Simulation summary

Within HSE06, Na8Tl7Ni8ScF48 in P312 is found to have an energy of formation of -2.4 eV per atom. Within r2SCAN, the (011) surface plane of Ir2BaSi2 in P21/c, no. 14 (remark: on (011), C next to Ba and Ir, H to Ir) is found to have an energy of CH4's fragments side by side in r2SCAN of -0.22 eV. Within r2SCAN, Ti2HfC2 in C2/c, no. 15 is found to have a net moment of 0.0 μB per atom. CaTa2O6 (calcium metatantalate) in Pmma, no. 51 was studied in HSE06, where its volume equals 15 Å³ per atom. In the lab, CaTa2O6 (Pnma) shows a volume of 12.41 Å³/atom (diffraction).